First-principles data

According to DFT (r2SCAN), the magnesium zinc sulfide MgZnS2 (space group Pmc21) has a ΔE_f of -1.31 eV/atom. At the DFT (PBEsol) level, CdS4Te2Zn5 (space group Cm) shows a ΔE_f of -0.62 eV/atom. At the hybrid DFT (HSE06) level, the Ca-Pd-Cu-Ga compound CaPdCuGa (space group R3m) (remark: doubtful: it includes the strain energy of another functional's geometry) shows a ΔE_f of -0.57 eV/atom. At the MACE-MPA-0 (machine-learned potential) level, the strontium osmium oxide SrOs2O6 (space group P-31m) shows a ΔE_f of -1.67 eV/atom. According to DFT (PBEsol), the magnesium lutetium oxide MgLu3O (space group Pm-3m) has a ΔE_f of -1.18 eV/atom. At the WC level, ScPdAgZn (space group F-43m) shows a ΔE_f of -0.52 eV/atom. According to PET-MAD-S 1.6 (machine-learned potential), the indium gallium phosphide In4GaP5 (space group I-4) has a ΔE_f of -0.40 eV/atom. At the DFT (r2SCAN) level, the beryllium scandium aluminum selenide BeScAlSe4 (space group I-4) shows a ΔE_f of -1.20 eV/atom. According to DFT (PBEsol), H2HfTe (space group I4mm) has a ΔE_f of -0.59 eV/atom. According to MACE-MPA-0 (machine-learned potential), the yttrium zirconium indium oxide Y2ZrInO (space group P4/mmm) has a ΔE_f of -1.36 eV/atom. According to rMS-RPBEl, the Hf-Pt-Zn compound HfPtZn (space group Cmcm) has a ΔE_f of -0.88 eV/atom. According to PET-OMat-S (machine-learned potential), the Ti-Ru-Ni-Al compound Ti2Ru4NiAl3 (space group P4mm) has a ΔE_f of -0.70 eV/atom. At the DFT (PBEsol) level, tantalum diboride (space group Pmmn) shows a ΔE_f of -0.32 eV/atom. Experiment gives TaB2 (hexagonal, P6/mmm) a formation enthalpy of -209.2 kJ/mol (298 K). At the optB88-vdW level, the Mn-Fe-Ni compound MnFeNi (space group Imm2) (remark: doubtful: it includes the strain energy of another functional's geometry) shows a ΔE_f of 0.05 eV/atom. According to DFT (r2SCAN), C2Hf3N2Zr (space group P4/mmm) has a ΔE_f of -1.57 eV/atom. According to BLYP, the barium mercury fluoride BaHgF4 (space group P4/mmm) has a ΔE_f of -3.05 eV/atom. At the PET-OMat-S (machine-learned potential) level, Ta3Mn2 (space group R-3m) shows a ΔE_f of -0.12 eV/atom. According to DFT (PBEsol), the silver thallium telluride AgTlTe (space group P4/nmm) has a ΔE_f of -0.16 eV/atom. Experimentally, AgTlTe (Pnma) has a formation enthalpy of -64 kJ/mol (at 298 K, by electromotive force measurements). At the hybrid DFT (HSE06) level, the titanium rhodium arsenide TiRhAs (space group F-43m) shows a ΔE_f of -1.16 eV/atom. At the r2SCAN+SOC level, AlGa4P4Sb (space group Imm2) (remark: doubtful: it includes the strain energy of another functional's geometry) shows a ΔE_f of -0.45 eV/atom. According to DFT (PBEsol), As2Ga3In2P3 (space group R3m) has a ΔE_f of -0.26 eV/atom. At the PET-MAD-S 1.6 (machine-learned potential) level, the Cu-In compound Cu5In (space group P-6m2) shows a ΔE_f of 0.20 eV/atom. According to DFT (r2SCAN), SrZn3Al (space group I4mm) has a ΔE_f of -0.25 eV/atom. According to N12, Al4As3BSb2 (space group R3m) (remark: doubtful: it includes the strain energy of another functional's geometry) has a ΔE_f of 0.06 eV/atom.